| Formula | Symmetry | System | Theory | Remark | Result | measured |
|---|---|---|---|---|---|---|
| tetragonal O8ScSi2Ta | I-4m2 | Vac_{Ta}^0 defect, periodic cell with 48 atoms | DFT (PBE) | - | largest spin moment on one atom 0.348 μB | - |
| hexagonal MoRu3 (0001) surface | P63/mmc | t_film = 8.6 Å | PET-MAD-S 1.6 (machine-learned potential) | - | surface energy 2.55 J/m² | - |
| rhombohedral CIn2S (11-20) surface | R3m | t_film = 3.8 Å | DFT-LDA | - | calculated band gap 1.00 eV | - |
| hexagonal CoNi3 (0001) surface | P63/mmc | t_film = 8.0 Å | DFT (PBEsol) | - | calculated band gap 0.00 eV | - |
| tetragonal Fe3Ni2 (110) surface | I4/mmm | t_film = 7.1 Å | DFT (PBE) | - | surface energy 2.38 J/m² | - |
| tetragonal O12SnSr4Zr3 | P4/m | - | SevenNet-0+D3(BJ) (machine-learned potential) | - | volume 14.0 Å³ per atom | - |
| alpha-stannous sulfide (010) surface | - | t_film = 8.0 Å | HSE06@PBE | - | ionization potential 5.45 eV | SnS (Pnma): ionisation energy 4.71 eV (single crystal, 300 K, XPS) |
| epsilon-indium(II) selenide | - | 2D slab, 1L nanosheet | vdW-DF2 | - | ionization potential 6.15 eV | - |
| wurtzite magnesium telluride | P63mc | Cu_{i}^0 defect, -0.75% biaxial (0001) strain, 36-atom supercell, Mg-rich conditions | PBEsol+D3 | doubtful: it includes the strain energy of another functional's geometry | defect formation energy 2.69 eV | - |
| TlI | Cmcm | sheet, 2 layers | DFT-LDA | - | calculated smallest direct gap 2.259 eV | bulk TlI (Cmcm): band gap 2.8 eV |
| rhombohedral Cd5S3SeTe (11-20) surface | R3m | t_film = 8.5 Å | PBE+D3(BJ) | - | calculated smallest direct gap 1.474 eV | - |
| monoclinic AlAs4Ga2In | Pm | - | PET-MAD-S 1.6 (machine-learned potential) | - | volume 24.2 Å³ per atom | - |
| zinc-blende ZnSe | F-43m | (110) surface, 8.0 Å film | DFT (PBEsol) | - | electron affinity 3.80 eV | electron affinity 4.12 eV ((110) face, photoemission ionisation energy minus band gap) |
| NiSi (nickel monosilicide) | - | (100) surface slab, thickness t ≈ 8 Å | DFT-LDA | - | density of states within about 0.2 eV of the Fermi level 0.520 states/eV per atom | - |
| cinnabar (mercury(II) sulfide) | - | - | HSE06 hybrid DFT | - | calculated band gap 1.87 eV | band gap 2.1 eV (red form) |
| monoclinic CdMg8O10Zn | C2/m | - | MACE-MPA-0 (machine-learned potential) | - | shear modulus (Hill average) 92.14 GPa; Young's modulus (Hill average) 228.5 GPa; highest zone-centre vibration of the computed cell 576.7 cm⁻¹; energy of mixing from Mg4ZnO5 and Mg4CdO5 in the Immm structure 1.445 meV/atom; Poisson's ratio (Hill average) 0.240; longitudinal speed of sound in a polycrystal 7.860 km/s | - |
| orthorhombic Ta2O5 (ditantalum pentoxide) | Pmmn | (010) surface plane, t_film = 13.1 Å | DFT (PBE) | - | calculated band gap 1.19 eV | Ta2O5 (phase not stated): band gap 4.0 eV (n-type) |
| orthorhombic Ge2Si2TaTi | F222 | - | DFT (PBEsol) | - | volume 14.8 Å³ per atom | - |
| GeI2 | R-3m | sheet, 2 layers | DFT-LDA | - | ionization potential 5.79 eV | - |
| Al5GaNP2As3 | Cm | Sb substituting for P (site 2 of 2), 1 in 6 | r2SCAN meta-GGA | - | lattice constant a 14.22 Å; lattice constant b 3.873 Å; lattice constant c 9.163 Å; mean distance from the doped site to its 4 nearest neighbours 2.549 Å; change in volume per atom 2.269 % | - |
| Cu (copper) | - | (110) surface plane, t_film = 5.0 Å | DFT (PBE) | - | work function 4.46 eV | work function 4.48 eV (single crystal, (110) face, photoelectric yield) |
| monoclinic HfPt2S5Te | Cm | - | optB88-vdW | doubtful | density of states within about 0.4 eV of the Fermi level 0.186 states/eV per atom | - |
| MoSe3TeW | - | 2D slab | HSE06@PBE | - | calculated band gap 1.93 eV | - |
| TaSnS4 | P2/m | sheet, 1 layer | rev-vdW-DF2 | - | cleavage energy 0.33 J/m² | - |
| TiSi2-type titanium digermanide | - | - | r2SCAN+D3(BJ)-ATM | - | energy of formation -0.43 eV per atom | - |
| rhombohedral As2BeGe (11-20) surface | R3m | t_film = 3.8 Å | r2SCAN meta-GGA | - | calculated smallest direct gap 1.538 eV | - |
| TiGe2O6 | C2 | - | SevenNet-l3i5+D3(BJ) (machine-learned potential) | - | energy of formation -2.08 eV per atom | - |
| Ge (germanium) | - | B_{Ge} defect, 1 out of 54 | DFT (PBE) | doubtful | substitution energy 1.05 eV | - |
| Zn2InGa3O8 | R-3m | - | DFT (PBE) | - | lattice constant a 6.046 Å; lattice constant c 15.17 Å | - |
| NbS2 (niobium(IV) sulfide) | - | S_{Nb}^0 defect in a sheet, periodic cell with 36 atoms | DFT (PBE) | - | height between the outermost atoms 3.392 Å; mean outward shift of the defect site's first shell of neighbours 0.125 Å; largest shift of a host atom 0.288 Å | - |
| trigonal AlGaPSb (11-20) surface | P3m1 | t_film = 6.1 Å | DFT-LDA | - | electron affinity 4.88 eV | - |
| rhombohedral Tl3AsSe3 (thallium arsenic selenide) | R3m | (11-20) surface plane, t_film = 4.9 Å | revPBE | - | electron affinity 2.45 eV | - |